DFT results

r2SCAN+D3(BJ) run on ordered In1.5Al0.5S3 in Cm, sheared by +3.6% between the [100] and [010] axes (remark: without LO-TO splitting) finished: maximum zone-center phonon frequency (no LO-TO splitting) = 545 cm⁻¹
GGA-PBEsol run on TaZn6Al in P4/mmm finished: electrical resistivity at 300 K = 19.0 μΩ·cm
r2SCAN meta-GGA run on In2Ga2AsP2Sb in P2, +2% biaxial strain in the (100) plane, other dimensions held finished: energy relative to the unstrained structure = 8.920 meV per atom, average in-plane stress (tensile positive) = 2.661 GPa
AM05 run on Ga2NAs in R3m finished: density of states within about 0.2 eV of the Fermi energy = 0.125 states/eV per atom
optB88-vdW run on delafossite ScCuO2 in R-3m, +1.5% (11-20) biaxial strain, out-of-plane dimension fixed finished: energy relative to the unstrained structure = 6.035 meV per atom, average in-plane stress (tensile positive) = 5.353 GPa
r2SCAN meta-GGA run on Sr2YAlAg2Se6 in Cm (remark: doubtful) finished: average high-frequency dielectric constant = 7.314, static refractive index n(0) averaged over directions = 2.704
GGA-PBEsol run on Ca-Cu compound Ca3Cu2 in P-3m1 (remark: without LO-TO splitting) finished: maximum zone-center phonon frequency (no LO-TO splitting) = 192 cm⁻¹
DFT-LDA run on Ba-Sr-Au-Zn compound BaSrAuZn in R3m finished: enthalpy of formation = -0.39 eV/atom
GGA-PBEsol run on Y2CN2O2 in P63/mmc, +1.5% uniaxial strain along [0001] finished: frequency of the lowest Γ-point optical mode (negative values denote imaginary frequencies) = 28.57 cm⁻¹, average high-frequency dielectric constant = 4.120, static refractive index n(0) averaged over directions = 2.030, birefringence Δn (n_e − n_o) = 0.315
PET-OMat-S (machine-learned potential) run on Zr2Ir3In2 in R-3m finished: second-order elastic constant C44 = 36.28 GPa, Poisson's ratio (Hill) = 0.349, aggregate compressional wave velocity V_P = 4.098 km/s, transverse sound velocity v_t of the polycrystalline aggregate = 1.974 km/s, θ_D^el = 245.7 K
GGA-PBEsol run on rock-salt BaTe in Fm-3m, at 2 GPa finished: hole effective mass (harmonic mean over directions) = 0.330 m0
WC run on HfNbV4 in F-43m finished: cell volume per atom = 15.4 Å^3/atom
DFT-LDA run on lanthanum titanium aluminum carbide LaTi2AlC in P4/mmm (remark: doubtful: it includes the strain energy of another functional's geometry) finished: enthalpy of formation = -0.10 eV/atom
GGA-PBEsol run on BaAlGaSe4 in Ama2, -3% uniaxial strain along [001] finished: cell volume per atom = 27.6 Å^3/atom
rev-vdW-DF2 run on NaZnSeH in R-3m finished: computed lowest direct bandgap = 1.944 eV
HSE06 hybrid DFT run on Sr-Ni-Cu compound Sr2NiCu in R3m finished: density of states within about 0.2 eV of the Fermi energy = 0.659 states/eV per atom
HISS run on Hg3S2Se in Imm2, same cell size and shape as Cd3S2Se finished: computed lowest direct bandgap = 0.566 eV
HSEsol run on ordered Ga0.75In0.25As0.25Sb0.5P0.25 in Pm (remark: doubtful: the cell isn't fully relaxed) finished: computed lowest direct bandgap = 0.746 eV, hole effective mass (harmonic mean over directions) = 0.117 m0
DFT-LDA run on SiC (carborundum) in P-6m2, -3% uniaxial strain parallel to [0001] finished: energy relative to the unstrained structure = 2.328 meV per atom, uniaxial tensile stress (negative in compression) = -1.213 GPa
TASK run on Ag2HgSiSe4 in I-42m finished: computed E_g = 0.77 eV
rSCAN run on Mg-Sc-Ir-Pt compound MgScIrPt in P4mm finished: cell volume per atom = 16.1 Å^3/atom
GGA-PBEsol run on Ru3As7P5 in P1 finished: cell volume per atom = 17.3 Å^3/atom
HSE06 hybrid DFT run on MoRuCu in I4mm, on the lattice of TaRuCu finished: density of states within about 0.2 eV of the Fermi energy = 0.878 states/eV per atom, mean Fermi velocity ⟨v_F⟩ = 2.836 10⁵ m/s
MS-B86bl run on RbCaSbCl6 in P312 finished: cell volume per atom = 37.6 Å^3/atom
GGA-PBEsol run on aluminum germanide AlGe in P-1 finished: density of states within about 0.2 eV of the Fermi energy = 0.055 states/eV per atom
PET-OMat-S (machine-learned potential) run on cubic SrF2 in Fm-3m, started as Pnma (remark: doubtful: a label or description may not fit the structure that was computed) finished: directionally averaged lattice thermal conductivity κ_L at 300 K = 6.351 W/m·K, orientation-averaged phonon thermal conductivity at 300 K for isotopically pure material = 6.358 W/m·K; vs observed: thermal conductivity 8.3 W/(m K) (cubic, single crystal, 300 K)
r2SCAN meta-GGA run on Ga4AsBi3 in I-42m (remark: without LO-TO splitting) finished: maximum zone-center phonon frequency (no LO-TO splitting) = 229 cm⁻¹
PET-MAD-S 1.6 (machine-learned potential) run on hafnium tantalum palladium antimonide Hf3TaPd2Sb6 in Fmm2 finished: cell volume per atom = 21.7 Å^3/atom
GGA-PBEsol run on zirconium niobium silicide ZrNbSi2 in P21/m finished: frequency of the lowest Γ-point optical mode (negative values denote imaginary frequencies) = 140.8 cm⁻¹, electron-phonon mass enhancement parameter λ = 0.433, electronic mean free path at T = 300 K = 5.631 nm
MACE-MPA-0+D3(BJ) (machine-learned potential) run on Bi4TeSO12 in C222 finished: enthalpy of formation = -1.48 eV/atom
r2SCAN+rVV10 run on ordered AuAl0.5Ga0.5S2 in I-4, same cell size and shape as Ag2AlGaS4 finished: computed E_g = 0.79 eV
HSE06 hybrid DFT run on SnSe2 (stannic selenide) in C2221 finished: computed E_g = 1.82 eV; vs observed: SnSe2 (P-3m1): optical gap 1.21 eV (300 K, piezoreflectance)